Simulation summary

When orthorhombic aluminum oxychloride (Pmmn, no. 59) (uniaxial strain ∥ [100]: -1%) is calculated with PBE+D3(BJ), the lattice parameter a is 3.118 Å, the b-axis lattice constant is 3.647 Å, the cell length c is 7.837 Å, the crystallographic density D_x is 2.923 g/cm^3, the average nearest-neighbour interatomic distance is 2.014 Å and the minimum first-shell distance around O is 1.874 Å. When AlOCl (Pmmn) is measured, a = 3.61, b = 3.62, c = 7.67 Å (diffraction, on the paper's own axes). When unstrained AlOCl (Pmmn) is measured, the density is 2.6 g/cm³ (powder, X-ray density, X-ray diffraction).

When SrCeO3 (P3m1) (+0.8% biaxial strain in the (0001) plane) is calculated with DFT-PBE, the theoretical band gap E_g is 1.8 eV.

When an ultrathin sheet of TiSSe (same cell size and shape as ZrSSe) is calculated with DFT-PBEsol, the average nearest-neighbour interatomic distance is 2.500 Å, the vertical distance between the top and bottom atoms is 2.719 Å and the ⟨d⟩ from the Ti site to its 6 NNs is 2.529 Å.

We ran DFT-r2SCAN on monoclinic Sn2CO6 (C2, no. 5) (remark: without LO-TO splitting) and found that its highest Γ-point phonon frequency is 1045 1/cm.

When monoclinic Ba2SrTi3O9 (Cm, no. 8) (ε_biax = +0.5% in the (001) plane) is calculated with PBE+U (remark: doubtful), the theoretical band gap E_g is 2.0 eV.

We ran DFT (LDA) on monoclinic In2ScAlN4 (Pm, no. 6) (same cell size and shape as In2GaAlN4) (remark: doubtful) and found that its harmonic average of the effective mass of holes over crystal directions is 0.487 mₑ.

When cubic lead selenide (F-43m, no. 216) is calculated with DFT (LDA), the energy per atom referenced to the Pm-3m structure is 104.0 meV per atom.

When BaTeF6 (Fdd2) (-2% uniaxial strain along [010]) is calculated with DFT-PBEsol, the theoretical band gap E_g is 5.0 eV.

When Ge2Sb2Te5 (Cm) (+3.6% biaxial strain in the (100) plane, other dimensions held) is calculated with DFT-r2SCAN, the average nearest-neighbour interatomic distance is 2.797 Å, the minimum first-shell distance around Te is 2.682 Å and the distance from Te to its farthest first-shell neighbor is 3.623 Å.

We ran DFT-PBE on hexagonal SrGa2P2 (P63/mmc, no. 194) (same cell size and shape as CaGa2P2) and found that its elastic modulus C44 is 47.92 GPa, its Poisson's ratio (Hill) is 0.246, its polycrystalline P-wave velocity is 5.623 km s⁻¹, its shear sound speed (polycrystalline) is 3.264 km s⁻¹ and its θ_D from the mean sound velocity is 388.2 K.

We ran DFT-PBE on an ultrathin sheet of SnPbSSe (in-plane strain: +0.75%, biaxial) (remark: doubtful) and found that its EA is 2.9 eV.

We ran PET-OMat-S (machine-learned potential) on delta′-niobium nitride (P63/mmc, no. 194) and found that its E_f is -1.1 eV atom⁻¹. As measured, NbN (phase not stated) has a formation enthalpy of -235.9 kJ/mol (298 K).

When InSn (P63/mmc) (-0.5% biaxial strain in the (11-20) plane) is calculated with MACE-MPA-0 (machine-learned potential), the lowest ω_opt(Γ) (< 0 if imaginary) is 62.62 1/cm.

When CaCu5-type LaCo5 is calculated with DFT-PBEsol, the lattice parameter a is 4.927 Å, the cell length c is 3.925 Å, the crystallographic density D_x is 8.726 g/cm^3, the average nearest-neighbour interatomic distance is 2.494 Å, the minimum first-shell distance around Co is 2.424 Å and the distance from Co to its farthest first-shell neighbor is 2.463 Å. Experiment gives it a = 5.105, c = 3.966 Å and a density of 7.983 g/cm³ (CaCu5 type, X-ray density).

We ran MACE-MPA-0 (machine-learned potential) on tetragonal GeY2S4 (I-4m2, no. 119) and found that its lowest ω_opt(Γ) (< 0 if imaginary) is -109.9 1/cm.

We ran PET-OMat-S+D3(BJ) (machine-learned potential) on 2H-ScCuO2 (P63/mmc) (+2.4% biaxial strain in the (10-10) plane) and found that its lowest ω_opt(Γ) (< 0 if imaginary) is 47.79 1/cm.

When monoclinic Ag5Ti2F13 (C2/m, no. 12) (ε_biax = +1.5% in the (001) plane) is calculated with DFT-PBEsol, the distance from Ag to its farthest first-shell neighbor is 2.677 Å and the lattice strain perpendicular to the (001) planes is -1.933 %.

We ran DFT-PBEsol on tetragonal Mn2Fe2PdNi3 (P4mm, no. 99) and found that its net spin moment is 1.9 μ_B/atom.

When monoclinic Sn2SiGe3 (Cm, no. 8) (uniaxial strain ∥ [010]: +1.5%) is calculated with MS2, the theoretical band gap E_g is 0.0 eV.

We ran MACE-MPA-0+D3(BJ) (machine-learned potential) on monoclinic Bi2Sb2S3Te3 (Cm, no. 8) and found that its lowest ω_opt(Γ) (< 0 if imaginary) is 38.43 1/cm.

When In4PSb3 (P-4m2) is calculated with DFT-PBE, the theoretical band gap E_g is 0.0 eV.

When K2TiF6 (P-3m1) (+4.5% shear strain between [11-20] and [1-100]) is calculated with DFT-r2SCAN, the static dielectric constant is 8.

We ran DFT-r2SCAN on ThZn2 (P6/mmm) (+1.2% shear strain between [1-100] and [11-20]) and found that its average nearest-neighbour interatomic distance is 2.783 Å, its minimum first-shell distance around Th is 3.172 Å and its distance from Th to its farthest first-shell neighbor is 3.650 Å.

When AuTlAsCl (P3m1) is calculated with DFT-r2SCAN, the N(E) within ~0.2 eV of E_F is 0.538 states/eV per atom.

When monoclinic Cd3ZnSe4 (Pm, no. 6) is calculated with CHGNet 0.3.0 (machine-learned potential), the volume is 28 Å3/atom.

We ran DFT-PBEsol on trigonal InGa2Al3N6 (P3m1, no. 156) (uniaxial strain ∥ [0001]: -2%) and found that its theoretical lowest direct bandgap is 1.375 eV.

We ran GFN1-xTB (tight binding) on monoclinic Ga2Al2As3Sb (Pm, no. 6) and found that its bulk modulus B is 61 GPa.

When tetragonal magnesium oxide (P42/mnm, no. 136) is calculated with DFT-PBEsol, the bulk modulus B is 114 GPa. In the lab, MgO (NaCl-type cubic, Fm-3m) shows a bulk modulus of 160 GPa (powder, 300 K, synchrotron XRD in diamond-anvil cell).

When orthorhombic Sn3GeSi2N8 (Imm2, no. 44) (+1.12% shear, axes [001] and [010]) is calculated with HSE06@PBE, the theoretical lowest direct bandgap is 2.044 eV.

When IrCoSi2 (P21) is calculated with MACE-MPA-0 (machine-learned potential), the volume is 12 Å3/atom.

We ran SevenNet-l3i5 (machine-learned potential) on rhombohedral Mg2GeCoO4 (R3m, no. 160) and found that its lowest ω_opt(Γ) (< 0 if imaginary) is -83.02 1/cm.

We ran PET-MAD-S 1.6 (machine-learned potential) on cubic lithium bismuthide and found that its volume is 19 Å3/atom.